Task: estimate the PBEsol, Reuss's bound at 300 K result for Zr$_{4}$Rh$_{4}$Si$_{7}$ (space group No. 139).
Answer: B$_{R}$ (300 K, PBEsol) 187.3 GPa

Task: estimate the r2SCAN meta-GGA result for ScGaF6 (space group Imma) (no spin).
Answer: ρ 2.65 g/cm³ and cohesive energy (E$_{coh}$) 5.08 eV/atom

Experimentally, K2S2O7 (C2/c) has a volume of 14.95 Å³/atom (diffraction).
Task: estimate the GGA-PBE result for K2S2O7 (space group C2).
Answer: volume per atom 18 Å³/atom

Q: What does r2SCAN meta-GGA give for Mn$_{3}$NiZnB$_{4}$ (space group No. 44)?
A: The volume per atom is 9 Å³/atom.

Task: estimate the r2SCAN meta-GGA result for BaRh$_{3}$Pb$_{3}$ (space group No. 166).
Answer: volume per atom 24 Å³/atom

Task: estimate the r2SCAN meta-GGA result for Pd$_{3}$Sb (space group No. 140).
Answer: heat of formation -0.4 eV/atom

Task: estimate the r2SCAN meta-GGA result for Li$_{7}$NbN$_{4}$ (space group No. 121).
Answer: heat of formation -0.9 eV/atom

Task: estimate the r2SCAN+rVV10 result for Cs$_{5}$At$_{4}$Cl (space group No. 38) (no spin).
Answer: heat of formation -1.7 eV/atom

Q: What does GGA-PBE give for KMnSe$_{2}$ (space group No. 15)?
A: The largest local moment is 2.99 μB, the magnetic polarization J is 0.00 T and the energy by which FM order is favored over the best competing order is -159.5 meV per magnetic atom.

Task: estimate the r2SCAN meta-GGA result for ScCoAl$_{5}$ (space group No. 123).
Answer: ρ 3.55 g/cm³, energy relative to competing phases -4 meV/atom, cohesive energy (E$_{coh}$) 4.29 eV/atom and density of states at the Fermi energy 0.30 per eV per atom

Task: estimate the r2SCAN meta-GGA result for SrBiF$_{6}$ (space group No. 21).
Answer: ρ 5.69 g/cm³ and cohesive energy (E$_{coh}$) 4.16 eV/atom

Experimentally, Ag2HgSI2 (Cmc21) has a volume of 30.60 Å³/atom (diffraction).
Task: estimate the r2SCAN meta-GGA result for Ag$_{2}$HgSI$_{2}$ (space group No. 36).
Answer: volume per atom 32 Å³/atom